compound & space group & case & theory & result & observed \\
\hline
Zr2SrBaO6 & Amm2 & uniaxial [001] strain of +2.4% & PBEsol & lattice parameter along the a axis 8.269 Å; unit cell dimension b 5.826 Å; c 6.036 Å; density ρ 5.749 g/cm3; mean nearest-neighbour (NN) spacing 2.193 Å; smallest first-neighbour distance of zirconium 2.051 Å & - \\
tantala & Pmm2 & - & SCAN & calculated band gap 2.45 eV & Ta2O5 (Amm2): band gap = 4.0 eV (powder, diffuse reflectance) \\
SnNi2Ag & Pmm2 & - & PBEsol & electronic density of states near the Fermi level (within about 0.2 eV) 0.597 states/eV per atom & - \\
Mg3CdS2Se2 & P3m1 & - & HSE06@PBE & calculated band gap 2.64 eV & - \\
WTi3Si8 & Cm & - & PBE & electronic density of states near the Fermi level (within about 0.4 eV) 0.419 states/eV per atom & - \\
NaLiTaNbO6 & R3 & - & PBE & hole eff. mass (directional harmonic avg.) 2.436 mₑ & - \\
TaTiSi2 & P-6m2 & -2.4% isotropic strain within the (010) plane & LDA & electronic density of states near the Fermi level (within about 0.2 eV) 0.517 states/eV per atom; avg. Fermi velocity v_F 5.431 10⁵ m/s & - \\
Tl3SbS3 & R3m & strained +4.5% in shear between [0001] and [1-100] & PBEsol & mean nearest-neighbour (NN) spacing 2.679 Å; smallest first-neighbour distance of sulfur 2.455 Å; longest S–neighbour distance in the first coordination sphere 2.457 Å & - \\
In5CuO8 & F-43m & uniaxial [001] strain of +1.5% & MACE-MPA-0 (machine-learned potential) & volume 13.9 Å^3/atom & - \\
alpha-NaFeO2-type SrHfN2 & R-3m & - & rev-vdW-DF2 & second-order elastic constant C33 353.6 GPa; second-order elastic constant C44 108.8 GPa; ν (Hill average) 0.199; polycrystalline longitudinal sound velocity 6.110 km s⁻¹; transverse wave speed c_T in a polycrystalline solid 3.745 km s⁻¹; elastic Debye temperature θ_D 507.3 K & - \\
akimotoite (MgSiO3) & R-3 & +1% uniaxial strain along [0001] & PET-OMat-S (machine-learned potential) & volume 9.1 Å^3/atom & unstrained MgSiO3 (R-3): volume = 8.75 Å³/atom (diffraction) \\
MoVCl6 & P-31m & +2% (10-10) biaxial strain, out-of-plane dimension fixed & rVV10 & mean nearest-neighbour (NN) spacing 2.420 Å; smallest first-neighbour distance of vanadium 2.415 Å; longest V–neighbour distance in the first coordination sphere 2.418 Å & - \\